Simulation summary

According to DFT-PBEsol, L12 Al3Y has a volume of 18.8 Å³/atom.

According to DFT-PBE, Zn3Hg3S5Te (P3m1, trigonal) has a volume of 25.0 Å³/atom.

According to SevenNet-0 (machine-learned potential), Co8SiGe3 (P-6m2) has a volume of 11.4 Å³/atom.

In experiments on S (Fddd), the volume is 25.78 Å³/atom (diffraction). According to DFT-PBE, S (P3121, trigonal) (remark: doubtful) has a volume of 34.0 Å³/atom.

According to DFT (LDA), CaC6 (Pm-3m, cubic) has a volume of 8.4 Å³/atom.

In experiments on Ge (Fd-3m), the volume is 22.63 Å³/atom (diffraction). According to DFT (LDA), Ge (Ia-3, cubic) has a volume of 20.4 Å³/atom.

At the PET-OMAD-S (machine-learned potential) level, MoRu2Ge2Si4 (Cm, monoclinic) shows a volume of 14.0 Å³/atom.

At the SevenNet-0 (machine-learned potential) level, SiGa (I-4m2, tetragonal) shows a volume of 17.4 Å³/atom.

At the CHGNet 0.3.0 (machine-learned potential) level, BaK2Si4 (Ima2, orthorhombic) (+1.6% uniaxial strain along [010]) shows a volume of 30.4 Å³/atom.

According to DFT-PBE, NiFeInO4 (R3m, rhombohedral) has a volume of 11.9 Å³/atom.

In experiments on PdK2Cl4 (P4/mmm), the volume is 28.77 Å³/atom (diffraction). According to DFT-PBEsol, PdK2Cl4 (P4/mmm, tetragonal) has a volume of 28.5 Å³/atom.

According to PBE+D3(BJ), AlBNP (Pmm2, orthorhombic) has a volume of 11.0 Å³/atom.

According to PET-OMAD-S (machine-learned potential), HgZnAu2Ca3Sr3 (Amm2, orthorhombic) has a volume of 29.9 Å³/atom.

At the DFT-PBEsol level, Hg2PBr (R3m, rhombohedral) shows a volume of 29.2 Å³/atom.

At the rev-vdW-DF2 level, SnNbS2Se2 (P3m1, trigonal) shows a volume of 22.4 Å³/atom.

Experiment gives ZrSiO4 (I41/amd) a volume of 10.94 Å³/atom (diffraction). According to SevenNet-0 (machine-learned potential), ZrSiO4 (P63mc, hexagonal) has a volume of 24.0 Å³/atom.